Calculated properties

compound; space group; case; functional; result; measured
B1 lanthanum phosphide; -; -; DFT (PBEsol); "length of lattice vector a 5.976 Å; mass per unit volume 5.288 g cm⁻³; mean nearest-neighbour distance 2.988 Å; mean La–neighbor distance (6 nearest neighbors) 2.988 Å"; a = 6.035 Å (B1), density 5.157 g/cm³ (X-ray)
body-centered cubic barium; -; -; DFT (PBEsol); "length of lattice vector a 4.879 Å; mass per unit volume 3.927 g cm⁻³; mean nearest-neighbour distance 4.225 Å"; a = 5.025 Å (cI2), density 3594 kg/m³ (bcc)
AlB2-type magnesium diboride; -; -; DFT (PBEsol); "length of lattice vector a 3.065 Å; unit-cell parameter c 3.494 Å; mass per unit volume 2.683 g cm⁻³; mean nearest-neighbour distance 2.009 Å"; a = 3.086, c = 3.521 Å (hexagonal, P6/mmm, powder, 300 K, diffraction), density 2.55 g/cm³ (AlB2 type, theoretical density)
CdCl2-type cadmium bromide; -; -; PBE+D3(BJ); "length of lattice vector a 4.001 Å; unit-cell parameter c 18.86 Å; mass per unit volume 5.187 g cm⁻³; mean nearest-neighbour distance 2.798 Å; minimum first-shell distance around Br 2.798 Å; largest Br–ligand distance in the first coordination shell 2.798 Å"; a = 3.985 Å (CdCl2 type), density 5.192 g/cm³ (298 K)
A15 Mo3Al; Pm-3n; at 12 GPa; DFT (PBEsol); "length of lattice vector a 4.846 Å; mass per unit volume 9.188 g cm⁻³; mean nearest-neighbour distance 2.494 Å; minimum first-shell distance around Mo 2.423 Å; largest Mo–ligand distance in the first coordination shell 2.968 Å; volume strain εV -4.469 %"; "Mo3Al (A15, Pm-3n) at ambient pressure: a = 4.95 Å; Mo3Al (Pm-3n) at ambient pressure: density 8.2 g/cm³"
half-Heusler ScNiSb; No. 216; -; DFT (PBEsol); "length of lattice vector a 6.037 Å; mass per unit volume 6.806 g cm⁻³; mean nearest-neighbour distance 2.614 Å"; a = 6.07 Å (X-ray diffraction)
beryllium telluride; No. 216; at 6 GPa; DFT (PBEsol); "length of lattice vector a 5.457 Å; mass per unit volume 5.584 g cm⁻³; mean nearest-neighbour distance 2.363 Å; minimum first-shell distance around Be 2.363 Å; largest Be–ligand distance in the first coordination shell 2.363 Å; volume strain εV -8.072 %"; "BeTe (sphalerite, F-43m) at ambient pressure: a = 5.61 Å; BeTe (zincblende, F-43m) at ambient pressure: density 5.09 g/cm³ (calculated density)"
rocksalt lead selenide; -; at 4 GPa; DFT (PBEsol); "length of lattice vector a 5.969 Å; mass per unit volume 8.939 g cm⁻³; mean nearest-neighbour distance 2.984 Å; minimum first-shell distance around Se 2.984 Å; largest Se–ligand distance in the first coordination shell 2.984 Å; volume strain εV -6.483 %"; PbSe (NaCl type, Fm-3m) at ambient pressure: a = 6.117 Å (300 K), density 8.274 g/cm³ (300 K)
SiSn; No. 187; +0.75% biaxial strain in the (0001) plane; r2SCAN meta-GGA; "length of lattice vector a 4.264 Å; unit-cell parameter c 6.978 Å; mass per unit volume 4.437 g cm⁻³; mean nearest-neighbour distance 2.494 Å; minimum first-shell distance around Sn 2.615 Å; largest Sn–ligand distance in the first coordination shell 2.843 Å"; -
RhO2; P42/mnm; at 1.5 GPa; DFT (PBEsol); "length of lattice vector a 4.456 Å; unit-cell parameter c 3.075 Å; mass per unit volume 7.337 g cm⁻³; mean nearest-neighbour distance 1.935 Å; minimum first-shell distance around Rh 1.935 Å; largest Rh–ligand distance in the first coordination shell 1.960 Å"; "RhO2 (P42/mnm) at ambient pressure: a = 4.487, c = 3.089 Å (powder X-ray diffraction); RhO2 (tetragonal, P42/mnm) at ambient pressure: density 7.2 g/cm³ (298 K)"
ZrWN; No. 129; -; r2SCAN meta-GGA; "length of lattice vector a 3.013 Å; unit-cell parameter c 9.590 Å; mass per unit volume 11.03 g cm⁻³; mean nearest-neighbour distance 2.225 Å"; -
MgZnSSe; No. 156; at 1.5 GPa; DFT (PBEsol); "length of lattice vector a 3.938 Å; unit-cell parameter c 6.533 Å; mass per unit volume 3.798 g cm⁻³; mean nearest-neighbour distance 2.400 Å; minimum first-shell distance around Se 2.422 Å; largest Se–ligand distance in the first coordination shell 2.485 Å"; -
CaRh2Si2; I4/mmm; -; DFT (PBEsol); "length of lattice vector a 4.052 Å; unit-cell parameter c 9.958 Å; mass per unit volume 6.136 g cm⁻³; mean nearest-neighbour distance 2.523 Å"; a = 4.069, c = 9.984 Å (293 K, powder XRD)
AlB2P2As; No. 119; -; DFT (PBEsol); "length of lattice vector a 3.439 Å; unit-cell parameter c 15.20 Å; mass per unit volume 3.427 g cm⁻³; mean nearest-neighbour distance 2.082 Å; minimum first-shell distance around As 2.096 Å; largest As–ligand distance in the first coordination shell 2.096 Å"; -
gallium arsenide; -; -; DFT (PBEsol); "length of lattice vector a 5.664 Å; mass per unit volume 5.286 g cm⁻³; mean nearest-neighbour distance 2.453 Å; minimum first-shell distance around Ga 2.453 Å; largest Ga–ligand distance in the first coordination shell 2.453 Å"; a = 5.653 Å (zincblende, 300 K), density 5307 kg/m³ (cubic, single crystal)
wurtzite CdSe; P63mc; -; DFT (PBEsol); "length of lattice vector a 4.308 Å; unit-cell parameter c 7.031 Å; mass per unit volume 5.625 g cm⁻³; mean nearest-neighbour distance 2.636 Å; minimum first-shell distance around Se 2.636 Å; largest Se–ligand distance in the first coordination shell 2.641 Å"; a = 6.05 Å, density 5.66 g/cm³
Hf2N2S; No. 164; at 6 GPa; DFT (PBEsol); "length of lattice vector a 3.522 Å; unit-cell parameter c 6.260 Å; mass per unit volume 10.30 g cm⁻³; mean nearest-neighbour distance 2.213 Å; minimum first-shell distance around S 2.741 Å; largest S–ligand distance in the first coordination shell 3.055 Å"; -
ZrTaNb2N4; No. 187; -; DFT (PBEsol); "length of lattice vector a 2.994 Å; unit-cell parameter c 11.05 Å; mass per unit volume 9.949 g cm⁻³; mean nearest-neighbour distance 2.193 Å"; -
hexagonal sodium antimonide; -; -; r2SCAN meta-GGA; "length of lattice vector a 5.320 Å; unit-cell parameter c 9.474 Å; mass per unit volume 2.728 g cm⁻³; mean nearest-neighbour distance 3.111 Å; minimum first-shell distance around Sb 3.072 Å; largest Sb–ligand distance in the first coordination shell 3.457 Å"; a = 5.37, c = 9.52 Å (DO18), density 2.69 g/cm³ (Na3As type, X-ray density)
zinc oxide; -; -; DFT (PBEsol); "length of lattice vector a 3.231 Å; unit-cell parameter c 5.216 Å; mass per unit volume 5.730 g cm⁻³; mean nearest-neighbour distance 1.970 Å; minimum first-shell distance around O 1.970 Å; largest O–ligand distance in the first coordination shell 1.977 Å"; a = 3.249 Å, density 5.6 g/cm³ (zincite)
Ta; Im-3m; at 8 GPa; DFT (PBEsol); "length of lattice vector a 3.243 Å; mass per unit volume 17.61 g cm⁻³; mean nearest-neighbour distance 2.809 Å; minimum first-shell distance around Ta 2.809 Å; largest Ta–ligand distance in the first coordination shell 2.809 Å; volume strain εV -3.591 %"; "Ta (Im-3m) at ambient pressure: density 16.65 g/cm³ (initial density of shock-compression samples); Ta (body-centered cubic, Im-3m) at ambient pressure: a = 3.303 Å (293 K)"
β-tin; -; -1.6% biaxial strain in the (001) plane; DFT (PBEsol); "length of lattice vector a 5.735 Å; unit-cell parameter c 3.192 Å; mass per unit volume 7.511 g cm⁻³; mean nearest-neighbour distance 2.976 Å; minimum first-shell distance around Sn 2.976 Å; largest Sn–ligand distance in the first coordination shell 3.192 Å"; "unstrained Sn (bct, I41/amd): a = 5.83, c = 3.18 Å (293 K); unstrained Sn (β (white, body-centred tetragonal), I41/amd): density 7.29 g/cm³"
δ′-niobium nitride; No. 194; +2% biaxial strain in the (0001) plane; DFT (PBEsol); "length of lattice vector a 3.018 Å; unit-cell parameter c 5.447 Å; mass per unit volume 8.264 g cm⁻³; mean nearest-neighbour distance 2.211 Å; minimum first-shell distance around Nb 2.211 Å; largest Nb–ligand distance in the first coordination shell 2.211 Å"; "unstrained NbN (phase not stated): density 8.4 g/cm³ (298 K); unstrained NbN (δ', P63/mmc): a = 2.97, c = 5.55 Å"
Pd2In3; No. 164; -; DFT (PBEsol); "length of lattice vector a 4.527 Å; unit-cell parameter c 5.525 Å; mass per unit volume 9.436 g cm⁻³; mean nearest-neighbour distance 2.740 Å"; a = 4.52, c = 5.49 Å (D5_13)
anti-La2O3-type Mg3Sb2; -; -2% uniaxial strain along [11-20]; r2SCAN meta-GGA; "length of lattice vector a 4.585 Å; unit-cell parameter c 7.260 Å; mass per unit volume 4.041 g cm⁻³; mean nearest-neighbour distance 2.861 Å; minimum first-shell distance around Sb 2.810 Å; largest Sb–ligand distance in the first coordination shell 3.190 Å"; "unstrained Mg3Sb2 (La2O3 type, P-3m1): a = 4.582, c = 7.243 Å (alpha form); unstrained Mg3Sb2 (P-3m1): density 4.09 g/cm³"
indium nitride; -; at 1.5 GPa; DFT (PBEsol); "length of lattice vector a 3.526 Å; unit-cell parameter c 5.695 Å; mass per unit volume 6.976 g cm⁻³; mean nearest-neighbour distance 2.149 Å; minimum first-shell distance around N 2.149 Å; largest N–ligand distance in the first coordination shell 2.158 Å"; "InN (P63mc) at ambient pressure: density 6.81 g/cm³ (298 K); InN (wurtzite, P63mc) at ambient pressure: a = 3.545, c = 5.703 Å (298 K)"
SiGe; P-3m1; -; DFT (PBEsol); "length of lattice vector a 3.905 Å; unit-cell parameter c 6.446 Å; mass per unit volume 3.929 g cm⁻³; mean nearest-neighbour distance 2.393 Å"; -
LiH; Fm-3m; -; DFT (PBEsol); "length of lattice vector a 3.981 Å; mass per unit volume 0.837 g cm⁻³; mean nearest-neighbour distance 1.990 Å; mean Li–neighbor distance (6 nearest neighbors) 1.990 Å"; a = 4.083 Å (fcc), density 0.775 g/cm³ (fcc)
MgZnSe2; No. 160; -; DFT (PBEsol); "length of lattice vector a 4.084 Å; unit-cell parameter c 20.13 Å; mass per unit volume 4.242 g cm⁻³; mean nearest-neighbour distance 2.473 Å"; -
calcite (calcium carbonate); -; +1.6% biaxial strain in the (0001) plane; DFT (PBEsol); "length of lattice vector a 5.087 Å; unit-cell parameter c 16.48 Å; mass per unit volume 2.699 g cm⁻³; mean nearest-neighbour distance 1.510 Å; minimum first-shell distance around O 1.296 Å; largest O–ligand distance in the first coordination shell 1.296 Å"; unstrained CaCO3 (calcite, R-3c): a = 4.99, c = 17.04 Å, density 2.7 g/cm³
AlB2-type HfB2; P6/mmm; -; DFT (PBEsol); "length of lattice vector a 3.126 Å; unit-cell parameter c 3.449 Å; mass per unit volume 11.38 g cm⁻³; mean nearest-neighbour distance 2.035 Å; mean Hf–neighbor distance (12 nearest neighbors) 2.496 Å"; a = 3.14, c = 3.48 Å (powder), density 11.2 g/cm³ (hexagonal, theoretical density)
Nb3Sb; Pm-3n; -; r2SCAN meta-GGA; "length of lattice vector a 5.281 Å; mass per unit volume 9.033 g cm⁻³; mean nearest-neighbour distance 2.718 Å"; a = 5.26 Å (A15), density 9.126 g/cm³ (β-W)